First-principles data

1. GeSi3C4 (Pmn21): HSE formation energy -0.11 eV per atom
2. Pd4BH3 (Pbam, No. 55): r²SCAN bulk modulus B 140 GPa
3. double perovskite La2MgSnO6, temperature: 300: Boltzmann equation in r2SCAN Tr(κ_L)/3 (r2SCAN, T = 300 K) 4.8 W m-1 K-1, smallest eigenvalue of the κ_L tensor at 300 K (r2SCAN-BTE) 4.28 W m-1 K-1, κ_ph anisotropy ratio (max/min, 300 K, r2SCAN-BTE) 1.22, ⟨Γ/ω⟩ (phonon BTE, r2SCAN, 300 K) 2.46 %, off-diagonal fraction κ_OD/κ_L at 300 K (BTE, r2SCAN) 8.00 %
4. ordered Ta0.5Nb0.5N (P-6m2, No. 187): r²SCAN D_calc 11.58 g cm⁻³, energy relative to the most stable decomposition products 14 meV/atom, N(E_F) 0.04 per eV per atom
5. Pd4H3 (Cmmm): r²SCAN magnetic moment 0.00 μ_B/atom
6. CuBe2BSe4 (I-42m, No. 121), carriers: electrons: full matrix elements in PBEsol, on HSE06's bands μ_e from full e–ph matrix elements 400 cm² V⁻¹ s⁻¹
7. MgNiO2 (magnesium nickel oxide) (R-3m, No. 166), temperature: 300, grain: 20: Boltzmann equation in r2SCAN+U (remark: without scattering by spins) average lattice thermal conductivity at 300 K from the Boltzmann transport equation with r2SCAN+U 25.79 W m-1 K-1, smallest principal value of the lattice thermal conductivity tensor at 300 K from the Boltzmann transport equation with r²SCAN+U 22.66 W m-1 K-1, κ_L,max/κ_L,min at 300 K from the r²SCAN+U phonon BTE 1.21, average κ_lat (r2SCAN+U, 300 K, grain size 20 nm) 9.7 W m-1 K-1
8. Cs4Cd2GeSiTe8 (P-42m): Boltzmann equation in r2SCAN+rVV10 κ_ph anisotropy ratio (max/min, 300 K, r2SCAN-BTE) 2.06, smallest eigenvalue of the κ_L tensor at 300 K (r2SCAN-BTE) 0.62 W m-1 K-1, mean relative phonon linewidth at 300 K (dispersion-corrected r2SCAN) 2.6 %, BTE-calculated mean phonon thermal conductivity κ_ph at 300 K using the r²SCAN functional 0.84 W m-1 K-1
9. YI3 (yttrium iodide) (R-3c, No. 167): r²SCAN magnetic moment 0.00 μ_B/atom
10. GdFeO3 (gadolinium orthoferrite) (R3c, No. 161): r2SCAN+U (remark: without LO-TO splitting) maximum zone-center phonon frequency (no LO-TO splitting) 673 cm⁻¹; vs measured: GdFeO3 (Pnma): highest zone-centre phonon 640.5 cm⁻¹ (powder, 80 K, Raman)
11. SrMg2Ga2N4 (P4/m): Meep, on r2SCAN with the gap of HSE06 wire grid polarizer contrast ratio at 193 nm 41.2 dB, transmission of the wire grid at 193 nm 27 %
12. Ru4ZnSi3 (ruthenium zinc silicide) (Im-3m, No. 229): r²SCAN cell volume per atom 12.5 Å³ per atom
13. CuAlSi2N4 (Pc, No. 7): r2SCAN+rVV10 magnetic moment 0.00 μ_B/atom
14. Ba4RuO6 (barium ruthenium oxide) (R-3c, No. 167): r²SCAN bulk modulus B 88 GPa
15. YZr2N3 (yttrium zirconium nitride) (P-3m1, No. 164): r²SCAN shear elastic modulus 157 GPa, tensile modulus 385 GPa
16. double perovskite CaFeTi2O6: r2SCAN+U bulk modulus B 208 GPa